Calculated properties

- Na2NiAlO4 in P2/m: r2SCAN+U mh* along a 0.95 m_0, hole eff. mass (b direction) 3.5 m_0, hole effective mass mh* normal to the (001) plane 24 m_0
- Rb2MnSc2S6 in C2/m: r²SCAN hole eff. mass (b direction) 0.47 m_0, mh* along a 0.64 m_0, hole effective mass mh* normal to the (001) plane 32 m_0
- 2H-molybdenum disulphide: r2SCAN+rVV10 effective mass of holes in the a–b plane 0.70 m_0, effective hole mass along the crystallographic c axis 0.88 m_0; vs lab value: hole mass 0.8 m_e (2H, in the basal plane, 20 K, ARPES)
- YAuSe2 in Ima2: r²SCAN effective hole mass along the crystallographic c axis 0.17 m_0, mh* along a 1.2 m_0, hole eff. mass (b direction) 2.7 m_0
- C18H15NO6 in P-1: r2SCAN+rVV10 hole effective mass along a direction 4° from [1−10] 18 m_0
- PdGa2Br8 in C2/m: r2SCAN+rVV10 hole effective mass along a direction 8° from [10−1] 3.9 m_0, effective hole mass at right angles to that direction 14 m_0
- Rb2UF8 in Imm2: r²SCAN effective hole mass along the crystallographic c axis 19 m_0, hole eff. mass (b direction) 35 m_0, mh* along a 38 m_0
- TlAg2GaF6 in R-3: r²SCAN effective mass of holes in the a–b plane 33 m_0, effective hole mass along the crystallographic c axis 36 m_0
- FeIn2Te4 in I-42m: r2SCAN+rVV10 effective mass of holes in the a–b plane 2.3 m_0, effective hole mass along the crystallographic c axis 6.4 m_0
- CdFe2Br8 in C2/m: r2SCAN+U+rVV10 hole eff. mass (b direction) 1.6 m_0, hole effective mass along a direction 20° from [101] 9.2 m_0, hole effective mass along a direction 20° from [10−1] 9.9 m_0
- SrTh(PO4)2 in C2: r²SCAN hole eff. mass (b direction) 2.1 m_0, hole effective mass along a direction 2° from [10−1] 2.2 m_0, hole effective mass along a direction 6° from [101] 7.4 m_0
- NiN2S2 in C2/m: r2SCAN+rVV10 hole eff. mass (b direction) 0.72 m_0, mh* along a 0.80 m_0
- SrMn3O6 in Cc: r2SCAN+U hole effective mass along a direction 8° from [10−1] 5.2 m_0, hole effective mass along a direction 14° from [101] 9.2 m_0, hole eff. mass (b direction) 20 m_0
- ilmenite-type TlSbO3 in R-3: r2SCAN+rVV10 effective mass of holes in the a–b plane 0.99 m_0, effective hole mass along the crystallographic c axis 0.70 m_0
- SrBiO3 in R-3: r²SCAN effective mass of holes in the a–b plane 0.93 m_0, effective hole mass along the crystallographic c axis 1.1 m_0
- Cs2ReIBr5 in I4mm: r2SCAN+rVV10 effective mass of holes in the a–b plane 2.3 m_0, effective hole mass along the crystallographic c axis 6.8 m_0